Computed values

IrLaO<sub>3</sub> [Pnma] was studied in r²SCAN, where its rigidity modulus equals 54.7 GPa, its Young's modulus equals 150 GPa, its Poisson's ratio equals 0.38, its theoretical density equals 9.89 g/cc, its bulk modulus B equals 200 GPa and its universal anisotropy factor A<sub>U</sub> equals 2.1.

Within r²SCAN, YB2C2 [I4/mcm] is found to have a rigidity modulus of 123 GPa, a Young's modulus of 302 GPa, a Poisson's ratio of 0.23, a theoretical density of 4.37 g/cc, a bulk modulus B of 161 GPa and a universal anisotropy factor A<sub>U</sub> of 1.2. In experiments on YB2C2 (P4/mbm), the shear modulus is 87 GPa (polycrystal), the Young's modulus is 207 GPa (polycrystal) and the bulk modulus is 116 GPa (polycrystal).

C<sub>24</sub>H<sub>16</sub>Br<sub>4</sub>Cu<sub>2</sub>FeN<sub>8</sub> [P-1] was studied in r²SCAN+rVV10, where its rigidity modulus equals 7.7 GPa, its Young's modulus equals 20.6 GPa, its Poisson's ratio equals 0.33, its theoretical density equals 2.39 g/cc, its bulk modulus B equals 18.3 GPa and its universal anisotropy factor A<sub>U</sub> equals 2.8.

ZrAu4Zn3 [R-3m] was studied in r²SCAN, where its rigidity modulus equals 29.7 GPa, its Young's modulus equals 82.8 GPa, its Poisson's ratio equals 0.39, its theoretical density equals 13.2 g/cc, its bulk modulus B equals 126 GPa and its universal anisotropy factor A<sub>U</sub> equals 1.9.

B2 CoFe was studied in r²SCAN, where its rigidity modulus equals 119 GPa, its Young's modulus equals 297 GPa, its Poisson's ratio equals 0.25, its theoretical density equals 8.34 g/cc, its bulk modulus B equals 201 GPa and its universal anisotropy factor A<sub>U</sub> equals 0.49. Experimentally, it has a density of 8.23 g/cm³ (wairauite, calculated from X-ray cell) and a bulk modulus of 188 GPa (300 K).

Within r²SCAN, CrWHf [Imma] is found to have a rigidity modulus of 85.5 GPa, a Young's modulus of 220 GPa, a Poisson's ratio of 0.29, a theoretical density of 13.8 g/cc, a bulk modulus B of 169 GPa and a universal anisotropy factor A<sub>U</sub> of 0.13.

Al<sub>2</sub>Pd<sub>3</sub>NiZr<sub>2</sub> [P3m1] was studied in r²SCAN, where its rigidity modulus equals 52.6 GPa, its Young's modulus equals 142 GPa, its Poisson's ratio equals 0.35, its theoretical density equals 7.75 g/cc, its bulk modulus B equals 158 GPa and its universal anisotropy factor A<sub>U</sub> equals 0.15.

Within r²SCAN, Pd<sub>7</sub>Tb<sub>3</sub>P<sub>4</sub> [C2/m] is found to have a rigidity modulus of 56.3 GPa, a Young's modulus of 149 GPa, a Poisson's ratio of 0.33, a theoretical density of 9.58 g/cc, a bulk modulus B of 144 GPa and a universal anisotropy factor A<sub>U</sub> of 0.17.

Within r²SCAN, GaIr<sub>4</sub>La<sub>2</sub>P<sub>3</sub> [P-4m2] is found to have a rigidity modulus of 67.5 GPa, a Young's modulus of 180 GPa, a Poisson's ratio of 0.33, a theoretical density of 11.6 g/cc, a bulk modulus B of 181 GPa and a universal anisotropy factor A<sub>U</sub> of 0.64.

Within r²SCAN, Sc2TaWC4 [P2/m] is found to have a rigidity modulus of 199 GPa, a Young's modulus of 474 GPa, a Poisson's ratio of 0.19, a theoretical density of 9.17 g/cc, a bulk modulus B of 258 GPa and a universal anisotropy factor A<sub>U</sub> of 0.05.

Zn<sub>7</sub>Ru<sub>9</sub>Sb<sub>8</sub> [Fm-3m] was studied in r²SCAN, where its rigidity modulus equals 76.6 GPa, its Young's modulus equals 196 GPa, its Poisson's ratio equals 0.28, its theoretical density equals 9.22 g/cc, its bulk modulus B equals 149 GPa and its universal anisotropy factor A<sub>U</sub> equals 0.00.

alpha-Zn<sub>3</sub>P<sub>2</sub>O<sub>8</sub> was studied in r²SCAN, where its rigidity modulus equals 22.6 GPa, its Young's modulus equals 56.6 GPa, its Poisson's ratio equals 0.25, its theoretical density equals 3.83 g/cc, its bulk modulus B equals 30.1 GPa and its universal anisotropy factor A<sub>U</sub> equals 2.1. As measured, it has a density of 3.83 g/cm³ (monoclinic).

Within r²SCAN+rVV10, K2AuBi [Cmcm] is found to have a rigidity modulus of 8.3 GPa, a Young's modulus of 21.6 GPa, a Poisson's ratio of 0.31, a theoretical density of 5.87 g/cc, a bulk modulus B of 17.6 GPa and a universal anisotropy factor A<sub>U</sub> of 2.3.

monoclinic Cr<sub>3</sub>Se<sub>4</sub> [C2/m] was studied in r²SCAN, where its rigidity modulus equals 36.3 GPa, its Young's modulus equals 92.8 GPa, its Poisson's ratio equals 0.28, its theoretical density equals 5.59 g/cc, its bulk modulus B equals 69.6 GPa and its universal anisotropy factor A<sub>U</sub> equals 0.22. As measured, it has a density of 5.818 g/cm³ (monoclinic, NiAs-related, X-ray density, X-ray diffraction).

Re2C [P63/mmc] was studied in r²SCAN, where its rigidity modulus equals 282 GPa, its Young's modulus equals 693 GPa, its Poisson's ratio equals 0.23, its theoretical density equals 18.5 g/cc, its bulk modulus B equals 423 GPa and its universal anisotropy factor A<sub>U</sub> equals 0.09. Measurements on it find a bulk modulus of 375 GPa (single crystal, single-crystal XRD under compression).

Within r²SCAN, Gd<sub>2</sub>Ge<sub>2</sub>O<sub>7</sub> [P1] is found to have a rigidity modulus of 43.1 GPa, a Young's modulus of 116 GPa, a Poisson's ratio of 0.35, a theoretical density of 6.61 g/cc, a bulk modulus B of 124 GPa and a universal anisotropy factor A<sub>U</sub> of 1.4. Experimentally, Gd2Ge2O7 (phase not stated) has a density of 6.7 g/cm³.

Co<sub>4</sub>NiS<sub>8</sub> [F-43m] was studied in r²SCAN, where its rigidity modulus equals 42.5 GPa, its Young's modulus equals 107 GPa, its Poisson's ratio equals 0.26, its theoretical density equals 4.53 g/cc, its bulk modulus B equals 74.6 GPa and its universal anisotropy factor A<sub>U</sub> equals 0.01.

La3BiO7 [Cmcm] was studied in r²SCAN, where its rigidity modulus equals 62.1 GPa, its Young's modulus equals 159 GPa, its Poisson's ratio equals 0.28, its theoretical density equals 7.09 g/cc, its bulk modulus B equals 116 GPa and its universal anisotropy factor A<sub>U</sub> equals 0.32.

Within r²SCAN, Ir<sub>4</sub>FeLa<sub>2</sub>P<sub>3</sub> [P-4m2] is found to have a rigidity modulus of 91.4 GPa, a Young's modulus of 236 GPa, a Poisson's ratio of 0.29, a theoretical density of 11.7 g/cc, a bulk modulus B of 186 GPa and a universal anisotropy factor A<sub>U</sub> of 0.07.

AlZr<sub>3</sub>C [Pm-3m] was studied in r²SCAN, where its rigidity modulus equals 85.0 GPa, its Young's modulus equals 213 GPa, its Poisson's ratio equals 0.25, its theoretical density equals 5.63 g/cc, its bulk modulus B equals 142 GPa and its universal anisotropy factor A<sub>U</sub> equals 0.22.

Co3Ir5 [Cmmm] was studied in r²SCAN, where its rigidity modulus equals 160 GPa, its Young's modulus equals 404 GPa, its Poisson's ratio equals 0.26, its theoretical density equals 17.9 g/cc, its bulk modulus B equals 281 GPa and its universal anisotropy factor A<sub>U</sub> equals 0.51.

RhLa<sub>4</sub>Te<sub>2</sub>Se [P2/m] was studied in r²SCAN+rVV10, where its rigidity modulus equals 27.8 GPa, its Young's modulus equals 72.4 GPa, its Poisson's ratio equals 0.30, its theoretical density equals 6.69 g/cc, its bulk modulus B equals 60.4 GPa and its universal anisotropy factor A<sub>U</sub> equals 0.71.

Ba2CuZrS5 [Cmc21] was studied in r²SCAN+rVV10, where its rigidity modulus equals 22.3 GPa, its Young's modulus equals 58.1 GPa, its Poisson's ratio equals 0.30, its theoretical density equals 4.48 g/cc, its bulk modulus B equals 48.1 GPa and its universal anisotropy factor A<sub>U</sub> equals 1.4.

Within r²SCAN+rVV10, C<sub>10</sub>H<sub>9</sub>ClN<sub>2</sub>O [P-1] is found to have a rigidity modulus of 5.4 GPa, a Young's modulus of 14.3 GPa, a Poisson's ratio of 0.32, a theoretical density of 1.57 g/cc, a bulk modulus B of 12.1 GPa and a universal anisotropy factor A<sub>U</sub> of 5.7.